Simulation summary

At the HSE06 hybrid DFT level, I substituting for Se in CdSe in Fm-3m (1 in 16) shows a calculated largest gap near EF of 0.212 eV and a calculated HOMO-LUMO energy gap ΔEHL of 0.000 eV. Experimentally, undoped CdSe (phase not stated) has a band gap of 1.67 eV (300 K, direct; zincblende and wurtzite not distinguished).
According to PET-MAD-S 1.6 (machine-learned potential), a neutral Al antisite on the Ta site (Al_{Ta}) in TaAl2C2 in #194 (40-atom supercell, elemental reference states) has a ΔEf of 0.29 eV.
According to HISS, cubic SrRuO3 has a calculated bandgap energy of 0.00 eV. In the lab, SrRuO3 (Pnma) shows a band gap of 0 eV (a metal, no gap).
At the r2SCAN meta-GGA level, the (110) surface of Sc3HfCu2 in #123 (6.8 Å thick film) shows a surface formation energy of 1.47 J m-2.
According to MS2, HfZrTi4N6 in #8 has a near-Fermi-level density of states (DOS, window half-width ≈ 0.4 eV) of 0.392 states/eV per atom.
At the HSEsol level, the (001) surface of Ta in Im-3m (11.5 Å film) shows a work function of 3.89 eV. In the lab, the (001) surface of Ta (Im-3m) shows a work function of 4.15 eV (single crystal, (001) face).
At the r2SCAN meta-GGA level, C incorporated on the P sublattice (C_{P}) (next to 1 Al and 3 Ga) in Ga7AlN6P2 in #8 (1/4 substitution) shows a substitution energy of 0.98 eV.
According to r2SCAN+D3(BJ), the (001) surface of KNaZnSe2 in #15 (8.1 Å thick film) has a surface formation energy of 0.39 J m-2.
According to r2SCAN meta-GGA, Zr3Hf3Ge2P in #189 has a near-Fermi-level density of states (DOS, window half-width ≈ 0.4 eV) of 0.341 states/eV per atom.
According to HSE06 hybrid DFT, Nb incorporated on the Cd sublattice (Nb_{Cd}) in wurtz-stannite Ag2CdSiS4 (1/4 substitution) has a calculated largest gap near EF of 1.369 eV, a calculated HOMO-LUMO energy gap ΔEHL of 0.522 eV, a total spin moment ms of the cell of 1 μB and a largest atomic spin magnetic moment of 0.739 μB. In experiments on undoped Ag2CdSiS4 (Pmn21), the band gap is 2.56 eV (powder, diffuse reflectance).
At the r2SCAN+D3(BJ) level, Bi3Sb3S2Te7 in #1 shows a directional harmonic mean hole mass ⟨1/mh*⟩⁻¹ of 0.213 m_0.
According to HSE06 hybrid DFT, the (100) surface of YPdAs in #62 (3.5 Å thick film) has a valence band maximum below the vacuum level of 2.54 eV.
According to GGA-PBEsol, CsYLuBr7 in #38 has a G_Hill of 14.39 GPa, an isotropic Young's modulus in the Voigt–Reuss–Hill (VRH) scheme of 37.14 GPa, a highest Γ-point phonon frequency of the simulation cell of 192.6 cm^-1, an E_mix (ref. CsY2Br7 and CsLu2Br7, both Cmmm) of 0.873 meV per atom, a Poisson's ratio (Voigt–Reuss–Hill average) of 0.290 and a polycrystalline longitudinal sound velocity of 3.248 km s⁻¹.
According to HSE06 hybrid DFT, the (10-10) surface of Ca3Mg3In2Ga in P-62m (20.6 Å film) has a work function of 3.14 eV.
According to HSE06 hybrid DFT, a two-dimensional crystal of NiS2 has a valence band maximum below the vacuum level of 6.29 eV.
According to r2SCAN meta-GGA, the (11-20) surface of YNbN2 in #194 (6.3 Å thick film) has a surface formation energy of 2.39 J m-2.
At the Stillinger-Weber (force field) level, CdHgZn2Se4 in #6 shows a vt (polycrystal) of 2.061 km s⁻¹ and an elastic-constant Debye temperature TD of 234.0 K.
According to r2SCAN meta-GGA, TaTiNbW4Cr in #8 has a cell volume per atom of 15.8 Å³ per atom.
At the HSE06+D3 level, a sheet of MgTe in R-3m (1 layer) shows a calculated direct gap Eg,dir of 3.859 eV. Experiment gives bulk MgTe (F-43m) a band gap of 3.6 eV.
At the r2SCAN+rVV10 level, GeAsF5 in P1 shows a cell volume per atom of 15.1 Å³ per atom.
At the revTPSS level, the (001) surface of Ba2HfO4 in I4/mmm (13.3 Å film) shows a CBM depth below vacuum of 0.73 eV.
According to MACE-MPA-0 (machine-learned potential), CaIrO4 in #15 has a ΔHf of -1.60 eV atom⁻¹.
According to DFT-LDA, MgCd3Se4 in #215 has a directional harmonic mean hole mass ⟨1/mh*⟩⁻¹ of 0.205 m_0 and an E_mix (ref. CdSe and MgSe, both F-43m) of 4.088 meV per atom.
According to HSE06 hybrid DFT, a neutral vacancy on the Cl sublattice (V_{Cl}) (site 1 of 3) in Cs2AgCl3 in #62 (48 atoms/cell) has an average outward displacement of the defect's nearest neighbors of -0.547 Å and a maximum displacement of a host atom from its unrelaxed position of 0.548 Å.